DFT results

According to LAK, a sheet of SnSb2Te4 in R-3m (1-layer) has an IP of 4.8 eV.
According to PBE+D3(BJ), a sheet of SnGeBi4Te8 in Cm (1-layer) (remark: doubtful) has an IP of 5.1 eV.
At the PBE+D3(BJ) level, a sheet of HfS3 in P21/m (1-layer) shows an IP of 5.9 eV.
According to HSE06@PBE, the Cs2SnF6(11-20) surface in P-3m1 (slab thickness = 9.4 Å) has an IP of 9.9 eV.
According to DFT-PBE, the chalcopyrite CuInSe2(110) surface (slab thickness = 6.2 Å) has an IP of 5.2 eV. When CuInSe2 (I-42d) is measured, the ionisation energy is 5.65 eV (single crystal, (011) face, photoelectron spectroscopy).
At the DFT-PBEsol level, the In3Al2P3As2(11-20) surface in R3m (slab thickness = 6.1 Å) shows an IP of 5.3 eV.
At the DFT-PBE level, the TiNbO4(100) surface in P-421m (slab thickness = 9.4 Å) shows an IP of 4.5 eV.
At the DFT-r2SCAN level, a sheet of As3SbSe3Te3 (remark: doubtful) shows an IP of 5.5 eV.
At the DFT-PBE level, a sheet of Sn4Se5S3 (remark: doubtful) shows an IP of 6.2 eV.
At the DFT (LDA) level, the HfSiO4(110) surface in F-43m (slab thickness = 8.7 Å) shows an IP of 5.9 eV.
At the DFT-HSE06 level, the rock-salt LiCl(110) surface in Fm-3m (slab thickness = 3.6 Å) shows an IP of 7.9 eV.
At the DFT-PBE level, the Al5P3As2(11-20) surface in R3m (slab thickness = 3.9 Å) shows an IP of 6.1 eV.